First-principles data

Crystal, Symmetry, Method, Result, measured
tetragonal AsCeMnO, P4/nmm, r²SCAN, largest magnetic moment from the spin density integrated over an atomic sphere 3.86 Bohr magnetons, "ordered moment 3.32 μB (for Mn, 2 K, neutron powder diffraction)"
orthorhombic NdCoAl4 intermetallic, Pmma, r²SCAN, mean atomic volume 17.5 Å³ per atom, -
orthorhombic zirconium rhodium germanide (ZrRhGe), Pnma, r²SCAN, L* (CIELAB colour) 75; color coordinate a* 4; b* value 1; CIELAB chroma 4, -
trigonal LuO6Rb3Sb2, P-3m1, r2SCAN shifted to the HSE06 gap, refractive index n (λ → ∞) 1.87; high-frequency dielectric constant 3.48; real refractive index (589 nm) 1.92; long-wavelength birefringence 0.072; birefringence at a wavelength of 589 nm 0.088; V_d 22, -
orthorhombic ScZr2In3 intermetallic, Cmmm, r²SCAN, mean atomic volume 22.1 Å³ per atom, -
rhombohedral Sc4NiRu2In intermetallic, R-3m, r²SCAN, real permittivity ε′ at 633 nm 2.0; imaginary permittivity ε″ at 633 nm 11, -
tetragonal Sr2Pd3PtGa4 intermetallic, P-4m2, r²SCAN, bulk modulus 90 GPa, -
orthorhombic PtSbSi, Pbca, r²SCAN, closest Pt–Si contact distance 2.41 Å; closest Si–Sb contact distance 2.61 Å, -